According to DFT (PBEsol), MgZn2Cd3O6 (C2) has a volume of 13.9 Å³ per atom.
According to DFT (r2SCAN), θ-TaN (P-6m2) has a volume of 10.8 Å³ per atom. In experiments on it, the volume is 10.78 Å³/atom (diffraction).
According to GFN1-xTB (tight binding), ordered Al₀.₆Ga₀.₄P (I4̄m2, no. 119) has a volume of 21.8 Å³ per atom.
At the AM05 level, Ge₃C (P4̄m2, no. 115) shows a volume of 17.1 Å³ per atom.
At the DFT (PBEsol) level, Y3In2Ga3N8 (Cm) shows a volume of 12.2 Å³ per atom.
According to SevenNet-l3i5 (machine-learned potential), MgZnO2 (Cmmm) has a volume of 12.9 Å³ per atom.
According to DFT (PBEsol), ordered BaZr₀.₅Ti₀.₅O₃ (P4mm, no. 99) has a volume of 13.7 Å³ per atom.
According to DFT (r2SCAN), the gallium aluminum phosphide GaAl₂P₃ (Imm2, no. 44) has a volume of 20.5 Å³ per atom.